Computed values

compound  symmetry  case  theory  remark  result  experiment
zinc-blende AlAs  F-43m  (110) face, slab thickness = 10.1 Å  HSE06+D3(BJ)  -  electron affinity χ 4.35 eV  AlAs (F-43m): electron affinity = 3.5 eV (approximate value)
MgCdSi$_2$As$_4$  I-4  Te$_\text{As}$, sublattice concentration 1/20  r2SCAN  doubtful  substitution energy 1.21 eV  -
SnSSe  -  neutral V$_\text{Sn}$ (next to 2 S and 4 Se) in a sheet, calculated in a cell of 27 atoms  HSE06  -  calculated largest gap near E$_F$ 1.557 eV; calculated HOMO-LUMO gap 1.557 eV  -
Cs$_2$PbGeI$_6$  P4/m  -  revPBE+D3(BJ)  doubtful: the cell and its end members may not have kept one structure  excess enthalpy over a mechanical mixture of P4/mbm CsPbI$_3$ and P4/mbm CsGeI$_3$ 8.919 meV/atom  -
Hf$_3$Rh$_3$Si$_2$Ge  P3  Ga$_\text{Si}$ (next to 3 Hf and 6 Rh), sublattice concentration 1/6  r2SCAN+rVV10  doubtful: it includes the strain energy of another functional's geometry  substitution energy 0.55 eV  -
In$_3$GaSe$_3$S  Cm  two-dimensional crystal, number of layers: 1  r2SCAN+D3(BJ)  -  formation energy -0.61 eV atom⁻¹  -
Mo2ReS6  Cm  -  PBE+D3(BJ)  doubtful  mean density of states in a window of roughly ±0.4 eV centred on E$_F$ 0.417 states/eV per atom  -
CdGeN$_2$  R3m  (11-20) face, slab thickness = 5.0 Å  PBE  -  ionization potential 5.25 eV  -
KLaTi$_2$O$_6$  P4/mmm  neutral V$_\text{La}$, calculated in a cell of 40 atoms  r2SCAN  -  largest on-site spin moment 0.219 μB  -
Hf2ZrSe6  C2/m  -  rev-vdW-DF2  -  calculated largest gap near E$_F$ 0.389 eV; calculated HOMO-LUMO gap 0.389 eV  -
In$_2$NP  P3m1  (11-20) face, slab thickness = 3.9 Å  PBE  -  ionization potential 5.33 eV  -
β-PtI$_2$  -  -  LDA  doubtful: it includes the strain energy of another functional's geometry  formation energy -0.47 eV atom⁻¹  PtI2 (phase not stated): formation enthalpy = -16.7 kJ/mol (298 K)
TaTi3Si4  Pmmm  Zr substituting for Ta, 1 in 4  vdW-DF-C09  -  mean density of states in a window of roughly ±0.4 eV centred on E$_F$ 0.603 states/eV per atom  -
zincite (ZnO)  -  -  PBEsol  -  atomic volume 11.8 Å³ per atom  volume = 11.90 Å³/atom (293 K, diffraction)
Ge2Bi2S5  Cm  -  LDA  -  formation energy -0.32 eV atom⁻¹  -
BeHgZnTe$_3$  Cm  (010) face, slab thickness = 4.3 Å  r2SCAN  -  E$_{surf}$ 0.21 J/m²  -
Y$_2$InCu$_3$O$_6$  C2/m  -  SevenNet-0+D3(BJ) (machine-learned potential)  -  Hill-averaged shear modulus G$_H$ 17.97 GPa; Young's modulus E in the Hill approximation 51.32 GPa; maximum zone-centre phonon frequency ω$_{max}$ of the modelled cell 684.7 1/cm; excess enthalpy over a mechanical mixture of R-3m YCuO$_2$ and R-3m InCuO$_2$ 17.48 meV/atom; Hill-averaged Poisson ratio 0.428; polycrystalline P-wave velocity 5.147 km/s  -
KRb2Au3Sb2  R-3m, rhombohedral  -  LDA  -  bulk elastic modulus 33 GPa  -
MoP  P6$_3$/mmc  (11-20) face, slab thickness = 8.0 Å  PBEsol  -  mean density of states in a window of roughly ±0.2 eV centred on E$_F$ 0.783 states/eV per atom  -
Hf$_3$Se$_5$Te  -  two-dimensional crystal  PBE0@PBE  -  calculated E$_g$ 1.86 eV  -
MgCd$_2$Zn$_2$Te$_5$  R3m  (11-20) face, slab thickness = 4.5 Å  r2SCAN  -  calculated E$_g$ 2.72 eV  -
In$_6$AlGaN$_8$  Pm  -  PBE  -  mean interatomic distance between gallium and its 4 nearest neighbouring atoms 2.017 Å; mean interatomic distance between aluminum and its 4 nearest neighbouring atoms 1.959 Å  -
TaW  -  (100)-oriented film, around 11 angstroms thick, outermost tungsten swapped out for ruthenium  r2SCAN  -  mean density of states in a window of roughly ±0.2 eV centred on E$_F$ 0.815 states/eV per atom  -
Al$_2$PAs  R3m  (11-20) face, slab thickness = 5.9 Å  PW91  -  electron affinity χ 5.15 eV  -